Calculated properties

vdW-DF-cx predicts that Na3AgI3Br (Pm-3m) (remark: doubtful) has a hole mass (harmonic mean over directions) of 0.464 m_e.

Measurements on Ba2 Bi1 O6 Ta1 (R-3) find a band gap of 3.2 eV (film, 40 nm, optical absorption). DD-RSH-CAM gives monoclinic Ba2 Bi1 O6 Ta1 (C2/m) a calculated band gap of 4.2 eV.

Measurements on unstrained PbS (Fm-3m) find a highest zone-centre phonon of 65 cm⁻¹ (at 300 K). r2SCAN+rVV10 gives B1 lead monosulfide (+3% shear strain between [110] and [001]) (remark: without LO-TO splitting) a highest zone-center phonon of 71 cm-1.

M05 predicts that tetragonal Mg1 P1 Rb1 (P4/nmm) has a calculated smallest direct gap of 3.250 eV.

AM05 gives trigonal Ba2 In2 Sr1 (P3̄m1) a formation energy of -0.3 eV/atom.

PBEsol gives tetragonal Au1 In1 Ni2 (I4̄m2) a lowest optical phonon at the zone centre (negative if imaginary) of 122.9 cm⁻¹, a resistivity from phonons at 300 K (in the basal plane) of 10.06 μΩ cm, a resistivity from phonons at 300 K (along c) of 5.793 μΩ cm, an electron-phonon coupling constant λ of 0.170 and an electrons' mean free path at 300 K of 12.94 nm.

PBEsol gives monoclinic Cd1 Mg1 O7 V2 (C2) a volume of 13 Å³/atom.

HSE06 predicts that tetragonal As2 Cs1 Mg4 P1 (P4/mmm) has an elastic constant C13 of 9.87 GPa, an elastic constant C33 of 42.61 GPa, an elastic constant C44 of 10.35 GPa, a Poisson's ratio (Hill average) of 0.227, a longitudinal speed of sound in a polycrystal of 4.160 km/s and a transverse speed of sound in a polycrystal of 2.473 km/s.

HSE06 gives Sr4MgS5 (I4/mmm) a calculated band gap of 3.3 eV.

PBEsol predicts that orthorhombic Cd1 Mg4 S1 Te4 (Imm2) has a volume of 31 Å³/atom.

HSE06 gives rhombohedral Nb3 Ta4 (R3̄m) a calculated band gap of 0.0 eV.

HSE06 predicts that cubic Ag1 Sb1 Sn1 (F4̄3m) (+2.25% uniaxial strain along [001]) has a volume of 26 Å³/atom.

PBEsol predicts that rhombohedral C3 Nb2 V2 (R3m) (remark: without LO-TO splitting) has a highest zone-center phonon of 667 cm-1.

PBEsol predicts that rhombohedral La6 Mo1 O12 (R3̄) has a static dielectric constant of 30.

r2SCAN gives orthorhombic In1 Pt3 (Cmmm) a density of states within about 0.2 eV of the Fermi level of 0.471 states/eV per atom, a mean Fermi velocity of 4.803 10⁵ m/s, a Drude plasma energy (mean over directions) of 4.917 eV and a resistivity times mean free path, ρλ (mean over directions) of 12.89 10⁻¹⁶ Ω m².

When HfS2 (P-3m1) at ambient pressure is measured, the band gap is 2.06 eV (20 K, transmittance and thermoreflectance). r2SCAN+D3(BJ) gives 1T-hafnium(IV) sulfide (at 6 GPa) a calculated band gap of 0.8 eV.